trigonal PbV₂O₆ (lead(II) metavanadate) [P-31m]
functional: MACE-MPA-0 (machine-learned potential)
mean atomic volume: 13.3 Å³ per atom

MAX-phase niobium gallium carbide, -0.5% uniaxial deformation along [0001]
functional: DFT-LDA
DOS within ~0.2 eV of EF: 0.440 states/eV per atom

monoclinic C₃H₈ClNO₄ [P2₁/c], P = 3 GPa
functional: r²SCAN+D3(BJ)-ATM
remark: doubtful
mh* (harmonic average over directions): 3.831 m₀

monoclinic Hf₃Zr₂N₅ [C2/m]
functional: r2SCAN meta-GGA
formation energy per atom: -2.00 eV atom⁻¹

tetragonal BaTiO3 [P4mm], -1.2% uniaxial strain along [110]
functional: DFT-LDA
elastic strain energy: 1.716 meV per atom
applied uniaxial stress (σ > 0 for tension): -3.610 GPa

hexagonal KHfCl₃ [P6₃/mmc]
functional: GGA-PBEsol
formation energy per atom: -1.58 eV atom⁻¹

tetragonal Ba₂RuZnN [P4/mmm]
functional: DFT-LDA
mean atomic volume: 23.6 Å³ per atom

hexagonal VSe (vanadium(II) selenide) [P6₃/mmc], -1% (0001) biaxial strain
functional: r2SCAN meta-GGA
remark: not the ground state
net spin moment: 1.50 μB/atom

orthorhombic CO₂ (carbon dioxide) [Pbcn], P = 1.5 GPa
functional: DFT-LDA
remark: without LO-TO splitting
highest Γ-point phonon frequency: 2427 cm⁻¹
experiment: CO2 (alpha-CO2 (cubic), Pa-3): highest zone-centre phonon 2344 cm⁻¹ (film, 65 K, infrared transmission spectroscopy)

tetragonal TiIrNi₂Ge₂ [P4mm]
functional: WC
DOS within ~0.2 eV of EF: 1.056 states/eV per atom

ReZr2S2Se4 [P3m1]
functional: SevenNet-l3i5 (machine-learned potential)
remark: doubtful: it includes the strain energy of another functional's geometry
formation energy per atom: -0.82 eV atom⁻¹

tetragonal Cr₅Ir [P4/mmm], +3% (001) biaxial strain
functional: OFR2
remark: doubtful
net spin moment: 0.40 μB/atom

monoclinic RbAuCl₄ (rubidium tetrachloroaurate(III)) [P2₁/c], in the KAuCl₄ lattice
functional: optB88-vdW
average electron effective mass: 0.77 m₀

monoclinic Co₃Ni₃Ge₂Si₂ [Cm]
functional: HSEsol
DOS within ~0.2 eV of EF: 0.450 states/eV per atom

CoNi3Al2 [Pmmm], spins parallel
functional: MS0
net spin moment: 0.42 μB/atom

rhombohedral Ti₂Ni₃Cu₃ [R32]
functional: GGA-PBEsol
DOS within ~0.2 eV of EF: 0.493 states/eV per atom

cubic BaSrHgPb [F-43m]
functional: BEEF-vdW
remark: without LO-TO splitting
highest Γ-point phonon frequency: 90 cm⁻¹

monoclinic Li₆H₂ClF₃ [Cm]
functional: r²SCAN+D3(BJ)
remark: doubtful
mh* (harmonic average over directions): 1.740 m₀

Ba3SrFe2S9 [P3m1]
functional: GGA-PBEsol
remark: not the ground state
mean atomic volume: 23.4 Å³ per atom

rhombohedral Co₃Ni₃In₂ [R3m]
functional: r2SCAN meta-GGA
net spin moment: 0.77 μB/atom

orthorhombic TiCo₆Al₆ [Immm], +2% (001) biaxial strain
functional: PBEsol+DMFT
long-time d-shell moment in the paramagnet (maximum over sites): 0.490 μB
maximum equal-time d-shell moment: 1.690 μB
quasiparticle mass renormalization: 1.647

cubic CaIn₅O₈ [F-43m]
functional: N12
DOS within ~0.4 eV of EF: 0.091 states/eV per atom

orthorhombic HfZrO₄ (hafnium zirconate) [Cmmm], +1.5% [100]/[001] shear strain
functional: TASK
calculated band gap: 4.93 eV

stannite-type copper zinc tin sulphide
functional: DFT-LDA
mean atomic volume: 19.2 Å³ per atom
experiment: Cu2ZnSnS4 (I-4): volume 20.02 Å³/atom (293 K, diffraction)

tetragonal Sc₂W [I4/mmm]
functional: PET-MAD-S 1.6 (machine-learned potential)
remark: doubtful: the cell is unstable against strain in DFT
C11: 66.88 GPa
C12: 107.5 GPa
C13: 58.12 GPa
C33: 104.0 GPa
C44: 44.55 GPa

KMn2Br7 [Cmmm]
functional: r2SCAN meta-GGA
remark: not the ground state
net spin moment: 0.80 μB/atom

rhombohedral Mn₃Sn₂Se₂ [R-3m], in the Mn₃Sn₂S₂ lattice
functional: SCAN
remark: doubtful: a control may not isolate what it is meant to, or may not be quite as described
DOS within ~0.2 eV of EF: 0.565 states/eV per atom
spin polarisation in the vicinity of the Fermi level: 17.62 %
largest single-site spin moment (m_max): 2.283 μB

triclinic C₁₀H₁₄MgN₄O₈ [P-1], P = 2 GPa
functional: HSE06+D3
calculated Eg (direct): 4.728 eV

WNi3 [Pmmn]
functional: TM
formation energy per atom: -0.09 eV atom⁻¹

orthorhombic BaCr₂O₅ [Pmmn]
functional: DFT-LDA
remark: doubtful: the gap is so narrow that the bands may be crossed or inverted
calculated Eg (direct): 0.127 eV

monoclinic Nd₂MnIr₂ [C2/m]
functional: PET-OMat-S (machine-learned potential)
remark: doubtful
modulus of rigidity (Hill average): 27.80 GPa
Hill-averaged Young's modulus: 76.33 GPa
highest zone-center phonon frequency of the computed cell: 239.1 cm⁻¹
isotropic Poisson ratio (VRH): 0.373
isotropic aggregate VP: 3.498 km/s
isotropic aggregate VS: 1.575 km/s

tetragonal Cu₄CoAl₅ [P4/mmm]
functional: SevenNet-0 (machine-learned potential)
remark: doubtful: it relaxed to a cell whose proportions differ from the given one's by over 8%
C44: 32.35 GPa
isotropic Poisson ratio (VRH): 0.393
isotropic aggregate VP: 5.351 km/s
isotropic aggregate VS: 2.248 km/s
θD from elastic constants: 321.1 K